Crystal, Space group, System, experiment, Functional, Remark, Result
orthorhombic Li3PO2F4, "Ama2, No. 40", -, -, DFT-HSE06, -, average volume per atom 12.5 Å^3/atom
BaIn2Se4, I422, -, "BaIn2Se4 (Fddd): band gap 2.62 eV (single crystal, 11 K, optical energy gap)", DFT-HSE06, -, calculated minimum direct band gap 2.85 eV
rhombohedral NdRbS2, "R-3m, No. 166", -, "volume 29.06 Å³/atom (293 K, diffraction)", DFT-PBE, -, average volume per atom 29.9 Å^3/atom
tetragonal AgBaLiS2, "I-4m2, No. 119", -, -, r2SCAN+rVV10, -, formation energy with respect to competing phases 25 meV per atom
rhombohedral Mn3ZnCu2O8, "R-3m, No. 166", -, -, r2SCAN+rVV10, -, magnetization M 0.64 Bohr magnetons per atom
rhombohedral Fe2Ti3Sb2, "R3m, No. 160", -, -, DFT-r2SCAN, -, ρ 7.32 g/cm^3; cohesive energy per atom 4.32 eV/atom; density of states at the Fermi level 0.29 per eV per atom
tetragonal Be4PbO5, "P-42_1m, No. 113", -, -, r2SCAN+rVV10, -, formation energy per atom -2.56 eV/atom
tetragonal ZnNi3, "I4/mmm, No. 139", -, -, DFT-r2SCAN, -, formation energy per atom -0.11 eV/atom
rhombohedral MnBaF6, "R-3m, No. 166", -, -, r2SCAN+U, the magnetic order is undecided, largest local moment 2.50 Bohr magnetons; μ_0M 0.32 T; E(lowest non-FM order) − E(FM) 0.0 meV per magnetic atom
inverse spinel CuFe2O4, Imma, -, "CuFe2O4 (inverse spinel, Fd-3m): saturation moment per atom 0.186 μB", DFT-HSE06, -, magnetization M 0.14 Bohr magnetons per atom
KBaCo2O6, Pmc21, -, -, DFT-r2SCAN, -, largest local moment 2.62 Bohr magnetons; μ_0M 0.00 T; E(lowest non-FM order) − E(FM) -293 meV per magnetic atom
cubic Ar2AgVF6, "Fm-3m, No. 225", -, -, DFT-r2SCAN, -, formation energy per atom -2.01 eV/atom
CdCrO3(SO4), P-1, -, -, DFT-r2SCAN, -, formation energy per atom -1.56 eV/atom
monoclinic BiLa3Se3, "C2, No. 5", -, -, r2SCAN+rVV10, -, magnetization M 0.00 Bohr magnetons per atom
tetragonal Mn2Li2OSe2, "I4/mmm, No. 139", -, -, DFT-r2SCAN, -, formation energy per atom -1.39 eV/atom
ZnTa2O6, P-31m, -, -, DFT-r2SCAN, -, formation energy per atom -2.70 eV/atom
monoclinic ordered Cs0.5Rb0.5Au, "C2/c, No. 15", compare: mixture, -, LDA against the same mixture, -, LDA decomposition energy (compound minus competing-phase mixture) 27 meV per atom
CsNa2BO3, Pmmn, -, -, DFT-PBE, -, ρ 2.68 g/cm^3; formation energy with respect to competing phases 113 meV per atom; cohesive energy per atom 4.46 eV/atom
elpasolite Cs2NaYBr6, Fm-3m, -, -, r2SCAN+rVV10, -, formation energy per atom -2.11 eV/atom
tetragonal CrHgBaF4, "I-4m2, No. 119", -, -, r2SCAN+U, -, formation energy per atom -2.82 eV/atom
monoclinic OsC2O2I2, "C2/c, No. 15", -, -, r2SCAN+D3, -, magnetization M 0.00 Bohr magnetons per atom
tetragonal TiKO2, "I-4, No. 82", -, -, r2SCAN+U, -, largest local moment 0.65 Bohr magnetons; μ_0M 0.18 T; E(lowest non-FM order) − E(FM) 6 meV per magnetic atom
trigonal ScSrLiF6, "P-31c, No. 163", -, -, "r2SCAN, harmonic", -, "minimum optical phonon frequency at q = 0 (r2SCAN, imaginary given as negative) 82 cm^-1; ω_max(Γ) (r2SCAN, no LO-TO splitting) 606 cm^-1; lowest r2SCAN vibrational frequency among modes that double the unit cell (negative for an imaginary mode) 16 cm^-1; softest unstable phonon frequency calculated with the r2SCAN functional (negative, or 0 if there is none) 0 cm^-1; max. phonon freq. (r2SCAN) 609 cm^-1; ⟨ω_ph⟩ (r2SCAN) 264 cm^-1"
tetragonal ZnBaPH, "P4/nmm, No. 129", -, -, GW (G₀W₀@HSE06), -, calculated energy band gap 1.58 eV